DFT results

Q: What does PBE give for Zr2CN in P4/mmm, tetragonal?
A: The electronic density of states near the Fermi level (within about 0.2 eV) is 0.250 states/eV per atom and the average vF is 8.047 10⁵ m/s.

Q: What does PET-OMat-S (machine-learned potential) give for TiCl2 in Fm-3m, cubic (remark: without LO-TO splitting)?
A: The highest phonon wavenumber at q = 0 (without LO–TO splitting) is 248 cm⁻¹.

Task: estimate the PBE result for TiMoN in R3m, rhombohedral (remark: doubtful: it includes the strain energy of another functional's geometry).
Answer: heat of formation -0.90 eV/atom

Q: What does LDA give for orthorhombic SiS2 (-1.2% biaxial strain parallel to (100))?
A: The calculated minimum direct band gap is 2.724 eV.

When La2O2S (P-3m1) is measured, the thermal conductivity is 0.05 W/(cm K), or 5 W/(m K) (hexagonal, single crystal).
Q: What does PET-OMat-S+D3(BJ) (machine-learned potential) give for hexagonal La2O2S in P-3m1, trigonal?
A: The mean phonon thermal conductivity κph at a temperature of 300 K is 10.90 W/mK, the lattice thermal conductivity perpendicular to the c axis at 300 K is 12.05 W/mK, the lattice thermal conductivity in the c direction at 300 K is 8.610 W/mK and the isotopically pure lattice thermal conductivity κ_pure at 300 K, averaged over x, y and z is 10.92 W/mK.

In the lab, unstrained Ta2C (P-3m1) shows a volume of 13.77 Å³/atom (293 K, diffraction).
Task: estimate the r2SCAN result for alpha-Ta2C (+3% uniaxial deformation along [0001]).
Answer: volume per atom 14.0 Å³/atom

Q: What does HSE06@PBE give for CdCN2 in R-3m, rhombohedral (pressurized to 10 GPa)?
A: The calculated minimum direct band gap is 3.895 eV.

Task: estimate the LDA result for YScN2 in P-4m2, tetragonal.
Answer: volume per atom 15.5 Å³/atom

Q: What does PBEsol give for Ga3NP2 in I-4m2, tetragonal (-0.75% biaxial strain parallel to (001))?
A: The volume per atom is 16.7 Å³/atom.

Task: estimate the PBEsol result for In3AlP4 in P-4m2, tetragonal.
Answer: elastic constant C33 100.2 GPa, elastic constant C44 46.08 GPa, isotropic Poisson ratio (VRH) 0.289, estimated Vickers hardness (empirical correlation) 5.287 GPa, isotropic aggregate VP 5.256 km s⁻¹ and isotropic aggregate VS 2.861 km s⁻¹

Q: What does PBEsol give for Cs3KF4 in Pm-3m, cubic?
A: The K0 is 27 GPa.

Measurements on LiF (Fm-3m) at ambient pressure find a band gap of 13.6 eV (direct).
Task: estimate the GW (G₀W₀@PBE) result for B1 LiF (pressurized to 15 GPa).
Answer: calculated bandgap energy 15.20 eV

Q: What does PBEsol give for CsAu3Te2 in P-3m1 (remark: without LO-TO splitting)?
A: The highest phonon wavenumber at q = 0 (without LO–TO splitting) is 202 cm⁻¹.

Q: What does PET-OMAD-S (machine-learned potential) give for CdO in Fm-3m (at 8 GPa)?
A: The GH is 55.23 GPa, the Young's modulus E in the Hill approximation is 150.3 GPa, the elastic constant C11 is 277.3 GPa, the elastic constant C12 is 131.2 GPa, the elastic constant C44 is 45.76 GPa and the isotropic Poisson ratio (VRH) is 0.361.

Task: estimate the PBEsol result for α-LiAlO2 (-4.5% uniaxial deformation along [0001]).
Answer: calculated minimum direct band gap 6.477 eV

Experiment gives unstrained C (Fd-3m) a volume of 5.67 Å³/atom (313 K, diffraction).
Task: estimate the rev-vdW-DF2 result for C in R-3m, rhombohedral (-2.4% biaxial strain parallel to (0001)).
Answer: volume per atom 8.4 Å³/atom

Task: estimate the SevenNet-0 (machine-learned potential) result for ScInN2 in P4/nmm, tetragonal.
Answer: elastic constant C44 100.9 GPa, isotropic Poisson ratio (VRH) 0.283, isotropic aggregate VP 6.886 km s⁻¹, isotropic aggregate VS 3.787 km s⁻¹ and Debye characteristic temperature from elastic data 545.6 K

In experiments on unstrained CdSe (P63mc), the hole mass is 0.6 m_e (density-of-states).
Q: What does PBE give for zinc-blende CdSe in F-43m, cubic (-0.5% biaxial strain parallel to (001))?
A: The harmonic mean of the directional hole effective masses is 0.160 m₀, the strain-induced change in total energy is 0.152 meV/atom and the avg. in-plane stress (+ = tension) is -0.172 GPa.

Task: estimate the MACE-MPA-0 (machine-learned potential) result for Au2PdSn in P-6m2, hexagonal.
Answer: heat of formation -0.02 eV/atom

Experiment gives unstrained SnCu (P63/mmc) a volume of 19.33 Å³/atom (diffraction).
Q: What does PBE give for NiAs-type SnCu in P63/mmc, hexagonal (-2.4% biaxial strain parallel to (0001))?
A: The volume per atom is 19.2 Å³/atom.

Q: What does PBEsol give for RuNiAl2 in P4/mmm, tetragonal?
A: The K0 is 192 GPa.

In the lab, Ti (hcp, P63/mmc) shows an electron–phonon coupling constant of 0.38.
Task: estimate the PBEsol result for Ti in Fm-3m.
Answer: dimensionless electron–phonon coupling λel-ph 1.192 and conduction-electron mean free path at 300 K 1.628 nm

Q: What does PBEsol give for Pt7Li in Fm-3m (on the lattice of Pt7Cu)?
A: The electronic density of states near the Fermi level (within about 0.2 eV) is 1.070 states/eV per atom.

Task: estimate the PW91 result for SrCuP in P63/mmc, hexagonal.
Answer: electronic density of states near the Fermi level (within about 0.2 eV) 0.112 states/eV per atom